Simulation summary

Q: What does DFT (PBEsol) give for Zr3V2CN4 (P3m1)?
A: The volume is 11 Å³/atom.

Q: What does DFT (r2SCAN) give for trigonal In₂AlAsSb₂ (No. 156) (+2% biaxial strain in the (0001) plane)?
A: The energy relative to the unstrained cell is 7.917 meV/atom and the mean in-plane stress, positive in tension is 1.986 GPa.

Q: What does PBE0 give for In4GaAs4Sb (I-4m2)?
A: The theoretical smallest direct gap is 0.715 eV.

Q: What does optPBE-vdW give for orthorhombic Hf₆Nb₂MoIn₃ (No. 65)?
A: The volume is 21 Å³/atom.

Q: What does DFT (r2SCAN) give for rhombohedral Hf₂In₂N (No. 166) (at 4 GPa)?
A: The density of states within about 0.2 eV of the Fermi level is 0.352 states/eV per atom.

Experimentally, MgZn2O3 (alloy, P63mc) has a band gap of 3.99 eV (film, optical transmission).
Task: estimate the DFT (r2SCAN) result for tetragonal MgZn₂O₃ (No. 139).
Answer: theoretical band gap 2.2 eV

Task: estimate the rVV10 result for monoclinic vanadium pentasulfide (No. 11) (remark: without LO-TO splitting).
Answer: highest zone-center phonon frequency 532 cm-1

Task: estimate the DFT (PBEsol) result for orthorhombic RbKAuBi (No. 40).
Answer: transverse speed of sound in a polycrystal 1.037 km/s and elastic Debye temperature 104.3 K

Q: What does DFT (LDA) give for tetragonal BaMgPt₂Si (No. 119)?
A: The volume is 20 Å³/atom.

Q: What does PET-OMat-S (machine-learned potential) give for trigonal Ni₂Ga₂Sn (No. 164) (remark: without LO-TO splitting)?
A: The highest zone-center phonon frequency is 259 cm-1.

Q: What does DFT (PBEsol) give for orthorhombic Ti₂NbSn (No. 63)?
A: The bulk modulus is 139 GPa.

Task: estimate the DFT (r2SCAN) result for tetragonal silver cadmium iodide (No. 121) (-2.4% biaxial strain in the (100) plane).
Answer: static dielectric constant 6

Task: estimate the PET-MAD-S 1.6 (machine-learned potential) result for tetragonal SnSi₃ (No. 115) (remark: without LO-TO splitting).
Answer: highest zone-center phonon frequency 459 cm-1

Task: estimate the hybrid DFT (HSE06) result for trigonal MgCdSTe (No. 156) (-0.5% uniaxial strain along [0001]).
Answer: volume 29 Å³/atom

Task: estimate the PET-OMat-S (machine-learned potential) result for CaCuAl (P-62m).
Answer: elastic constant C44 40.40 GPa, Poisson's ratio (Hill average) 0.272, longitudinal speed of sound in a polycrystal 5.133 km/s, transverse speed of sound in a polycrystal 2.873 km/s and elastic Debye temperature 350.5 K

Q: What does DFT (PBEsol) give for trigonal Cu₂In₃ (No. 164) (on the lattice of Ni2In3)?
A: The lowest optical phonon at the zone centre (negative if imaginary) is 88.60 cm⁻¹.